Calculated properties

We ran DFT-LDA on PbSi4C3Ge2 (R3m) (at 8 GPa) and found that its volume per atom is 14.5 Å³/atom. We ran DFT (PBE) on tetragonal Ba3SnTi2O9 (barium tin titanium oxide) (P4/mmm) (-0.8% axial strain in the [001] direction) and found that its volume per atom is 13.6 Å³/atom. When Ge2Pb5C5 (P3m1) (at 1 GPa) is calculated with optB88-vdW, the volume per atom is 19.8 Å³/atom. We ran DFT (PBEsol) on NiAs-type titanium monosulfide and found that its volume per atom is 14.3 Å³/atom. Measurements on TiS (P63/mmc) find a volume of 15.18 Å³/atom (diffraction). We ran PET-OMAD-S (machine-learned potential) on trigonal Zr2Mo3C3Sn2 (P3m1) (P = 6 GPa) and found that its volume per atom is 16.9 Å³/atom. We ran DFT (PBE) on face-centered cubic gold and found that its volume per atom is 18.0 Å³/atom. Experiment gives it a volume of 16.88 Å³/atom (293 K, diffraction). We ran r2SCAN meta-GGA on 312 MAX phase Ti3C2Ge and found that its volume per atom is 12.3 Å³/atom. We ran optB86b-vdW on hexagonal AgBSi (P6_3/mmc) (P = 10 GPa) and found that its volume per atom is 13.0 Å³/atom. When hexagonal germanium monosulfide (P6_3mc) (P = 2 GPa) is calculated with DFT (PBEsol), the volume per atom is 23.0 Å³/atom. Experiment gives GeS (Pnma) at ambient pressure a volume of 20.48 Å³/atom (diffraction). When cubic Ca2ZrSnO6 (calcium zirconium tin oxide) (Fm-3m) is calculated with MACE-MPA-0 (machine-learned potential), the volume per atom is 13.9 Å³/atom. When tetragonal LuCoGa5 intermetallic (P4/mmm) (-1% axial strain in the [001] direction) is calculated with DFT (PBE), the volume per atom is 16.9 Å³/atom. We ran MACE-MPA-0 (machine-learned potential) on TaRuIrCo (Pmmm) (at 7.5 GPa) and found that its volume per atom is 13.8 Å³/atom. When InGa3O6 (Cm) is calculated with GFN1-xTB (tight binding), the volume per atom is 11.9 Å³/atom. When tetragonal Ba2TiRuO6 (barium titanium ruthenium oxide) (P4/mmm) ((001)-plane biaxial strain: -2%) is calculated with PET-OMat-S (machine-learned potential), the volume per atom is 12.8 Å³/atom. We ran PET-MAD-S 1.6 (machine-learned potential) on monoclinic CuCo2GaO4 (copper cobalt gallium oxide) (C2/m) and found that its volume per atom is 10.0 Å³/atom. We ran DFT (PBE) on Sr2ZrRuO6 (C2/m) (-1.5% uniaxial strain along [100]) and found that its volume per atom is 13.3 Å³/atom. We ran MACE-MPA-0 (machine-learned potential) on orthorhombic hafnium silicate (Pmmm) (P = 5 GPa) and found that its volume per atom is 10.3 Å³/atom. As measured, HfSiO4 (I41/amd) at ambient pressure has a volume of 10.73 Å³/atom (diffraction). When hexagonal Rh5B4 (rhodium boride) (P6_3/mmc) is calculated with r2SCAN meta-GGA, the volume per atom is 10.8 Å³/atom. In experiments on it, the volume is 10.72 Å³/atom (diffraction). We ran SevenNet-0 (machine-learned potential) on Tl3BiF6 (Fm-3m) (at 1 GPa) and found that its volume per atom is 22.9 Å³/atom. When gray tin (tin) is calculated with r2SCAN meta-GGA, the volume per atom is 35.4 Å³/atom. Experiment gives Sn (Fd-3m) a volume of 34.19 Å³/atom (diffraction). When monoclinic In2Ga5P2Sb5 (Cm) is calculated with PET-OMat-S (machine-learned potential), the volume per atom is 28.8 Å³/atom. We ran PBE+D3(BJ) on trigonal MoReS3Se (P3m1) ((0001)-plane biaxial strain: -1%) and found that its volume per atom is 17.3 Å³/atom. When tetragonal HfGeSi2O8 (I-4m2) is calculated with DFT (PBEsol), the volume per atom is 10.1 Å³/atom. We ran rigid-ion Morse (force field) on Sc2Sn2O7 (Fd-3m) (at 6 GPa) and found that its volume per atom is 11.8 Å³/atom. When EuSr2Al2As4 (C2/c) is calculated with PBE+U, the volume per atom is 27.3 Å³/atom. We ran optB88-vdW on Co3Pb2S2 (R-3m) and found that its volume per atom is 16.9 Å³/atom. We ran r²SCAN+rVV10 on CdCl2-type nickel chloride and found that its volume per atom is 19.7 Å³/atom. When NiCl2 (R-3m) is measured, the volume is 20.31 Å³/atom (diffraction). We ran PBE+D3(BJ) on monoclinic W3HfSe5Te3 (Pm) and found that its volume per atom is 22.3 Å³/atom. We ran DFT (PBEsol) on InGaNAs (Pm) and found that its volume per atom is 18.5 Å³/atom. When monoclinic ZrTiSe2Te2 (P2/m) ((001)-plane biaxial strain: -2.4%) is calculated with PBE+D3(BJ), the volume per atom is 23.7 Å³/atom. When tetragonal LaLuAl2O6 (lanthanum lutetium aluminum oxide) (I-42m) is calculated with DFT (PBE), the volume per atom is 10.5 Å³/atom. When trigonal Ga2NAs (P3m1) ((0001)-plane biaxial strain: +1.2%) is calculated with r2SCAN meta-GGA, the volume per atom is 17.0 Å³/atom.